Simulation summary

La2PdZn2 (C2/m) by r²SCAN => cell volume per atom 23.8 A^3/atom
RuSc3C3 (Cmcm, no. 63) by r²SCAN => cell volume per atom 13.6 A^3/atom
AlYbPO (Pmc2_1, no. 26) by r²SCAN => cell volume per atom 18.6 A^3/atom
NbBaTlSe4 (P2_1/m, no. 11) by r2SCAN+rVV10 => cell volume per atom 32.2 A^3/atom
Ga2Ni2Sc (I4/mmm, no. 139) by r²SCAN => cell volume per atom 14.8 A^3/atom
Ta6Ba11S26 (P1, no. 1) by r2SCAN+rVV10 => cell volume per atom 26.3 A^3/atom
GaZn2Ag2Mg4 (P-1, no. 2) by r²SCAN => cell volume per atom 18.1 A^3/atom
ZnCeBa2S5 (Cmc2_1, no. 36) by r2SCAN+rVV10 => cell volume per atom 26.1 A^3/atom
C14H20N2O2S (P2_1, no. 4) by r2SCAN+rVV10 => cell volume per atom 8.2 A^3/atom
Al2CuSe3S (P1, no. 1) by r²SCAN => cell volume per atom 23.0 A^3/atom
Eu2SAt2 (R-3m, no. 166) by r2SCAN+rVV10 => cell volume per atom 36.0 A^3/atom
Ca2Pt3Al5 (Cmc21) by r²SCAN => cell volume per atom 18.2 A^3/atom
Ti2HgSrO6 (C2/c, no. 15) by r²SCAN => cell volume per atom 15.3 A^3/atom
CoZr3 (I-42m, no. 121) by r²SCAN => cell volume per atom 19.5 A^3/atom; vs measured: CoZr3 (Cmcm): volume = 19.83 Å³/atom (diffraction)
La2Pd4Ga3Sn (P-4m2) by r²SCAN => cell volume per atom 20.4 A^3/atom
K2GeI2Cl2 (I4/mmm, no. 139) by r2SCAN+rVV10 => cell volume per atom 33.6 A^3/atom